DFT results

[PET-OMat-S (machine-learned potential)] CoZn3N (P4/mmm): volume = 13.0 Å3/atom
[r2SCAN] tetragonal perovskite SRO (I4/mcm), +1% uniaxial strain along [001]: volume = 12.2 Å3/atom; vs lab value: unstrained SrRuO3 (Pnma): volume 12.08 Å³/atom (diffraction)
[r2SCAN+D3(BJ)] WSeTe (C2/m), -1% biaxial strain in the (100) plane: volume = 23.5 Å3/atom
[rMS-RPBEl] Au2Ta (P6/mmm): volume = 16.9 Å3/atom
[HSE06] SbAu3 (Pmmn): volume = 19.8 Å3/atom
[PBEsol] Ru2La2SiGe (Imma): volume = 21.1 Å3/atom
[HSE06] AlGa2Ni2 (P-3m1), +0.5% biaxial strain in the (0001) plane: volume = 13.7 Å3/atom
[HSE06+D3(BJ)] HfTi2S6 (P-31m), -1% biaxial strain in the (0001) plane: volume = 18.7 Å3/atom